At the rev-vdW-DF2 level, Mo3S2Te4 (space group P3m1) (on the lattice of Sn3S2Te4) shows a computed bandgap of 0.0 eV.
At the HSE06+BSE level, BaAl2ZrO6 (space group R-3) shows an Eb (lowest direct exciton) of 0.812 eV, an energy of the lowest optically active exciton of 4.789 eV, a photon energy at which the absorption coefficient reaches 10 μm⁻¹ of 4.757 eV, a R at 589 nm of 9.723 % and a real part of the complex refractive index at 589 nm of 1.906.
According to r2SCAN+D3(BJ), InSiTe3 (space group P-31m) has a unit cell dimension a of 7.075 Å, a cell length c of 7.216 Å, a ρ_calc of 5.582 g cm⁻³, a ⟨dNN⟩ of 2.568 Å, a shortest Si nearest-neighbour distance of 2.308 Å and a longest Si bond length in the first coordination shell of 2.507 Å.
At the HSEsol level, W6Os7 (space group R-3m) (on the lattice of W6Fe7) shows a computed bandgap of 0.0 eV.
At the r2SCAN+D3(BJ) level, lithium bismuth niobium oxide (LiBi2NbO6) (space group P2_1/c, #14) shows a formation energy per atom of -2.0 eV/atom.
As measured, Ga2SeTe2 (defect zincblende, vacancies without long-range order, F-43m) has a band gap of 1.27 eV (optical transmission and reflectance). At the HSE06 level, Ga2SeTe2 (space group Imm2, #44) shows a computed lowest direct band-gap energy E_dir of 1.965 eV.
At the SevenNet-l3i5 (machine-learned potential) level, GePdPtSi (space group Pm, #6) (under uniaxial strain of -1% in the [001] direction) shows a volume per atom of 16 Å³ per atom.
At the HSE06 level, BGa3N2P2 (space group P3m1, #156) shows a density of states N(E) averaged over approximately EF ± 0.2 eV of 0.030 states/eV per atom.
According to r²SCAN, the Cr-Au-Cu compound Cr2Au3Cu (space group P4/mmm, #123) (remark: not the ground state) has a formation energy per atom of 0.0 eV/atom.
At the PBEsol level, the Ni-Pt-Ag compound NiPtAg12 (space group P-1, #2) shows a lowest q = 0 optical phonon frequency ν_opt (minus sign if imaginary) of 61.58 cm^-1.
At the PBEsol level, the Ti-Ru-Co-Al compound TiRuCoAl (space group Pmmm, #47) shows a bulk modulus K of 215 GPa.
At the PBEsol level, cadmium copper sulfide (CdCu4S5) (space group I-4, #82) shows a density of states N(E) averaged over approximately EF ± 0.2 eV of 0.715 states/eV per atom.
According to r²SCAN, Pd2Au3AgIn3 (space group P-62m) (at 5 GPa) has a volume per atom of 17 Å³ per atom.
According to r²SCAN, the Pd-Ni compound Pd7Ni3 (space group C2/m, #12) has a unit cell dimension a of 13.71 Å, a b of 3.861 Å, a ρ_calc of 11.04 g cm⁻³, a ⟨dNN⟩ of 2.614 Å and a conventional-cell β of 102.4 degrees.
According to GW (G0W0@HSE06), Na4AlGa3O8 (space group P1) (on the lattice of Cu4AlGa3O8) has a computed lowest direct band-gap energy E_dir of 6.775 eV.
According to r²SCAN, strontium tungsten fluoride (SrWF6) (space group Fm-3m, #225) (initially in the Fm-3m phase) (remark: doubtful: the average over energy may be far from the value at the Fermi level itself, and can even change the other way) has a density of states N(E) averaged over approximately EF ± 0.2 eV of 1.947 states/eV per atom.
At the HSE06 level, ScInPbBr6 (space group P312) shows a computed lowest direct band-gap energy E_dir of 3.427 eV and a mh* (harmonic average over directions) of 1.421 m_e.
According to r²SCAN, SeSn3Te2 (space group C2/c, #15) has an avg. NN distance at the Sn site (6 neighbors) of 3.131 Å.
At the BEEF-vdW level, C10H22 (space group P-1) (at 1.5 GPa) shows a CBM effective mass of 0.86 m_e.
According to HSE06, barium copper phosphide (BaCu4P2) (space group R-3m, #166) ((0001) biaxial strain, ε = -2%) has a computed bandgap of 0.0 eV.
At the r2SCAN+D3(BJ) level, CCl2F3I (space group Cmce, #64) (under uniaxial strain of +1.2% in the [001] direction) shows a unit cell dimension a of 6.860 Å, a b of 7.988 Å, a cell length c of 21.59 Å, a ρ_calc of 2.996 g cm⁻³, a ⟨dNN⟩ of 1.783 Å and a shortest F nearest-neighbour distance of 1.310 Å.
According to MACE-MPA-0 (machine-learned potential), Mg2SnS4 (space group Fd-3m) has a lowest q = 0 optical phonon frequency ν_opt (minus sign if imaginary) of 86.88 cm^-1.
At the PBEsol level, vanadium chromium germanide (V6CrGe) (space group Pm-3, #200) shows a computed bandgap of 0.0 eV.
According to rMS-RPBEl, Ru2VO6 (space group P42/mnm) has a density of states N(E) averaged over approximately EF ± 0.4 eV of 0.566 states/eV per atom.